When Zr₃C in R3̄c, No. 167 is calculated with MACE-MPA-0 (machine-learned potential), the volume is 19 Å³/atom.

We ran PBE on Tb₁₀CoCd₃ in P6₃/mmc, No. 194 and found that its volume is 28 Å³/atom.

We ran LDA on palladium diantimonide in Pa3̄, No. 205 and found that its volume is 22 Å³/atom. When PdSb2 (Pa-3) is measured, the volume is 22.45 Å³/atom (diffraction).

We ran PBEsol on IrRhCo₂ in P3m1, No. 156 and found that its volume is 12 Å³/atom.

We ran AM05 on In3ScAl2N6 in P31m (-2.4% uniaxial strain along [11-20]) and found that its volume is 14 Å³/atom.

We ran PET-OMat-S (machine-learned potential) on ordered Sn₁.₅Ge₁.₅N₄ in R3, No. 146 and found that its volume is 14 Å³/atom.

When ordered In₀.₅Ga₀.₅N in P3m1, No. 156 is calculated with PBE, the volume is 14 Å³/atom.

When TiTaRuCu in F4̄3m, No. 216 (at p = 4 GPa) is calculated with PBE, the volume is 15 Å³/atom.